DFT results

PET-MAD-S 1.6+D3(BJ) (machine-learned potential) predicts that bismuth sulphide (Bi2S3) in R-3m (remark: without LO-TO splitting) has a highest optical phonon frequency at Γ of 273 1/cm. PBEsol+D3(BJ) gives Sb2Te3 in R-3m (+2% biaxial strain in the (0001) plane) a cell volume per atom of 31 A^3/atom. As measured, unstrained Sb2Te3 (R-3m) has a volume of 31.97 Å³/atom (302 K, diffraction). r²SCAN gives TaVP2 in C2 (+1% biaxial strain in the (001) plane) an a-axis length of 4.652 angstrom, a unit-cell parameter b of 11.18 angstrom, a c of 7.215 angstrom, a theoretical density of 8.224 g/cm3, a mean NN distance of 2.428 angstrom and a shortest bond length from Ta to its first coordination sphere of 2.482 angstrom. CHGNet 0.3.0 (machine-learned potential) gives Ca2VGeO6 in P4/mmm an elastic stiffness constant C44 of 78.44 GPa, a Poisson's ratio (Hill) of 0.326, a longitudinal acoustic velocity (polycrystalline average) of 7.718 km/s, a polycrystalline transverse sound velocity of 3.924 km/s and a θ_D from the mean sound velocity of 585.9 K.